First-principles data

Compound, Symmetry, Functional, Compression modulus [GPa], experimental value
Sm2O2(CO3), "Cmcm, #63", DFT-r2SCAN, 137, -
Cu3Cd2Zn2Al3Te8Se2, "P1, #1", DFT-r2SCAN, 53, -
CsY3Te4, "R-3m, #166", r2SCAN+rVV10, 41, -
AlGeTe, P-3m1, r2SCAN+rVV10, 33, -
ScTaMnFeSi2, "Pmc2_1, #26", DFT-r2SCAN, 148, -
cristobalite-type BAsO4, I-4, r2SCAN+rVV10, 60, "bulk modulus 49 GPa (powder, high-pressure X-ray diffraction)"
CaTaAsO6, Pna21, DFT-r2SCAN, 155, -
MgNbRhZn, "F-43m, #216", DFT-r2SCAN, 153, -
Os2Te3Se, "P2_1, #4", r2SCAN+rVV10, 149, -
Nb2O5, "P2_1/c, #14", DFT-r2SCAN, 137, -
InGaS2, "C2/c, #15", r2SCAN+rVV10, 27, -
MgCdTe2, "I-42d, #122", DFT-r2SCAN, 39, -